Computed values

MgSnPAs (space group I2₁2₁2₁) by mTASK → theoretical E_gap 2.4 eV
C8H20AsLiO4 (space group C2/c), at 9 GPa by mTASK → theoretical E_gap 1.6 eV
barium lanthanum titanium oxide BaLaTi₂O₆ (space group P4/mmm) by HSE06 hybrid DFT → theoretical E_gap 0.0 eV
NbW₃S₄Se₄ (space group Imm2) by OFR2 → theoretical E_gap 0.0 eV
strontium platinum germanide Sr₂PtGe (space group R3m) by GGA-PBEsol → theoretical E_gap 0.0 eV
ReMo₃SSe₇ (space group Pm) by r²SCAN+rVV10 → theoretical E_gap 0.0 eV
nickel pyrovanadate (Ni₂V₂O₇) (space group C2/c), cell parameters taken from Zn₂V₂O₇ by HSE06 hybrid DFT → theoretical E_gap 3.5 eV
C20F18N4 (space group P-1) by HSE06+D3(BJ) → theoretical E_gap 2.9 eV
FeRh₄ZnCd₂ intermetallic (space group P4/mmm) by HSE12 (remark: not the ground state) → theoretical E_gap 0.0 eV
calcium pyroniobate (Ca₂Nb₂O₇) (space group C2/m), (001) in-plane biaxial strain of +1% by GGA-PBEsol → theoretical E_gap 4.1 eV [experiment: unstrained Ca2Nb2O7 (phase not stated): band gap = 4.3 eV (powder)]
Sb2S3, sheet, +1.6% uniaxial strain along a shortest lattice vector, other dimensions held by PBEsol+D3 → theoretical E_gap 1.2 eV
calcium iridium aluminum silicide CaIrAl₄Si₂ (space group P4/mmm), under +2.4% shear between [100] and [001] by HSE12 → theoretical E_gap 0.0 eV
C₆H₁₀Cl₄N₄Sn (space group P1̄), under 2 GPa pressure by TASK → theoretical E_gap 2.2 eV
Ti₄FeZn intermetallic (space group P4/mmm) by r²SCAN-L → theoretical E_gap 0.0 eV
sodium cadmium tin chloride Na₂CdSnCl₆ (space group R3) by DD-r²SCANH → theoretical E_gap 4.8 eV
NaLiGeTeO6 (space group R3) by HSE06 hybrid DFT → theoretical E_gap 5.2 eV
Ba3BiO (space group Pm-3m), -1% biaxial strain in the (111) plane by HSE06 hybrid DFT → theoretical E_gap 0.0 eV
Ta₅W₄Mo intermetallic (space group P4/mmm), -3% strain applied along the [110] axis by HSE06 hybrid DFT → theoretical E_gap 0.0 eV
FeNi₅ intermetallic (space group P4/mmm), (001) in-plane biaxial strain of +3% by HSEsol → theoretical E_gap 0.0 eV
C₆H₈N₂O₂ (space group P2₁/c), under 0.5 GPa pressure by HSE06+D3 → theoretical E_gap 3.2 eV
Sn6S2SeTe3 (space group C2/m) by MS-PBEl → theoretical E_gap 0.0 eV
1T-niobium diselenide, +2.4% axial strain along [112̄0] at fixed cross-section by r²SCAN+rVV10 → theoretical E_gap 0.0 eV [experiment: unstrained NbSe2 (P63/mmc): band gap = 0 eV (a metal, no gap)]
Ge₇C (space group Pmm2), (010) in-plane biaxial strain of +1% by r2SCAN meta-GGA → theoretical E_gap 0.0 eV
Hf₃Pd₂Al₃ intermetallic (space group P6̄2m), -3% axial strain along [11̄00] at fixed cross-section by HSE12s → theoretical E_gap 0.0 eV
Y₃Pd₂In₃ intermetallic (space group P6̄2m), -2.4% biaxial strain in (0001), no Poisson relaxation by GGA-PBEsol → theoretical E_gap 0.0 eV
Fe2Co5Zn (space group I4/mmm) by optPBE-vdW → theoretical E_gap 0.0 eV
CdIn₄P₄S (space group R3m), (0001) in-plane biaxial strain of +2% by HSE06 hybrid DFT → theoretical E_gap 1.2 eV
cesium sodium manganese hydride Cs₂NaMnH₆ (space group P3̄m1) by B1WC (remark: doubtful) → theoretical E_gap 2.3 eV
Ga₄Al₃InAs₆Sb₂ (space group Cm), +2.4% strain applied along the [100] axis by SCAN+rVV10 → theoretical E_gap 0.4 eV
InSb₄S₇ (space group P3̄m1) by vdW-DF2 → theoretical E_gap 0.0 eV
C₈H₆BrN₃O₂ (space group P1̄) by r²SCAN0 → theoretical E_gap 4.7 eV
In₂Al₃As₃Sb₂ (space group Imm2) by PBE0 → theoretical E_gap 1.7 eV